Calculated properties

Calculations on NaAgO₂ (sodium silver oxide) [Pmmm] with PBEsol+D3(BJ) (remark: doubtful: it includes the strain energy of another functional's geometry) yield a formation energy per atom of -0.68 eV per atom.
Calculations on Ga₂AlB₂N₅ [R3m] with HSE06 yield a computed min. direct gap of 4.103 eV.
Calculations on KGaTe₂ (potassium gallium telluride) [Cccm] with PBEsol (remark: doubtful) yield a harmonic average of the effective mass of holes over crystal directions of 0.831 m_0.
In experiments on BaBiBS4 (C2/m), the volume is 24.76 Å³/atom (293 K, diffraction). Calculations on BaBiBS₄ [C2/m] with PET-OMAD-S (machine-learned potential) yield a cell volume per atom of 23.7 Å3/atom.
With r²SCAN+D3(BJ), we obtain for C26H17F2NO4 [P-1] (at 6 GPa) (remark: without LO-TO splitting) a maximum zone-center phonon frequency (no LO-TO splitting) of 3336 cm⁻¹.
Calculations on ScB₃N₄ [Amm2] (chemically ordered, Ima2) with B3PW91 (remark: doubtful: it includes the strain energy of another functional's geometry) yield a relative energy vs. P-43m ordering of -225.2 meV per atom.
With PBEsol, we obtain for Fe2Ni3Cu [P4/mmm] (-0.75% biaxial strain in the (110) plane) a cell volume per atom of 10.7 Å3/atom.
Calculations on AlAsO₄ [C222₁] with LDA yield a harmonic average of the effective mass of holes over crystal directions of 2.551 m_0.
With PET-MAD-S 1.6 (machine-learned potential), we obtain for Hg₂CdSTe₂ [I-4m2] a Hill-averaged shear modulus G_H of 6.91 GPa, a modulus of elasticity (Hill average) of 19.69 GPa, a c11 of 65.91 GPa, a c12 of 25.24 GPa, a c13 of 38.14 GPa and a c33 of 52.66 GPa.
Calculations on MgCs₂SiTeSe₃ [Cm] with r²SCANh yield a computed band-gap energy of 3.21 eV.
Calculations on Sc₂Sb₂Se₃Te₃ [Pm] with SG4 (remark: doubtful: the cells may differ in a second way, such as a distortion that only some of them made, so their differences needn't come from the stated change) yield a formation energy per atom of -0.43 eV per atom.
With PBEsol, we obtain for the Pd-Sn-Pb compound Pd₈Sn₃Pb [Pm] (-3% strain applied along the [100] axis) a density of states within about 0.4 eV of the Fermi energy of 0.370 states/eV per atom, a strain energy of 5.530 meV per atom and a σ_uniaxial (tensile > 0) of -3.761 GPa.
Calculations on SrReTeO6 [P312] with HSE06 yield a largest local spin magnetic moment μ_spin of 0.709 μ_B.
With HSE06, we obtain for Ag2HgSiS4 [Pmn21] (-1.5% biaxial strain in the (001) plane) a computed min. direct gap of 1.735 eV, a median optical transition energy E_med of 6.811 eV, a strain energy of 3.512 meV per atom and a half-trace of the in-plane stress tensor (compression negative) of -1.376 GPa.
With r²SCAN+SOC, we obtain for In₂ZrC (indium zirconium carbide) [P6₃/mmc] a cell volume per atom of 18.8 Å3/atom.
With HSE06, we obtain for rhombohedral perovskite LaAlO₃ (shear strain of +3.6% between the [1-100] and [11-20] directions) a m_e* of 0.55 m_0.
Calculations on Ti8Co4SnSb3 [Cm] with r²SCAN yield a density of states within about 0.4 eV of the Fermi energy of 0.732 states/eV per atom.
Experimentally, C6Al2Cl10N2S4 (P-1) has a = 7.202, b = 7.229, c = 11.284 Å (293 K, X-ray diffraction, on the paper's own axes). With HSE06+D3, we obtain for C6Al2Cl10N2S4 [P-1] (at 3 GPa) a lattice constant a of 6.580 Å, a unit-cell edge length b of 6.935 Å, a lattice parameter c of 11.22 Å, a ρ of 2.300 g/cc, an average nearest-neighbor distance of 1.749 Å and a d_min(Cl–first shell) of 1.676 Å.
With rVV10, we obtain for COS [R3m] (+2% biaxial strain in the (10-10) plane, other dimensions held) (remark: doubtful) a harmonic average of the effective mass of holes over crystal directions of 3.489 m_0.
With PET-OMat-S (machine-learned potential), we obtain for the Ti-Mo-Al-Ni compound Ti₂Mo₈AlNi [P-1] a formation energy per atom of -0.06 eV per atom.
With HSE03, we obtain for the Hf-Pd-Sn compound Hf₃Pd₂Sn₃ [P-62m] a density of states within about 0.2 eV of the Fermi energy of 0.419 states/eV per atom.
When Pd0.5Co0.5 (alloy) at ambient pressure is measured, the band gap is 0 eV (metallic, no gap). Calculations on the Co-Pd compound CoPd [R-3m] (at 10 GPa) with LAK yield a computed band-gap energy of 0.00 eV.
Calculations on Fe5Ge2 [Ibam] (-2% biaxial strain in the (001) plane) with HSE06 yield a magnetic moment per atom of 1.92 Bohr magnetons per atom.
Calculations on CSe₂ [Pbcn] with PBEsol+D3 yield a harmonic average of the effective mass of holes over crystal directions of 0.673 m_0.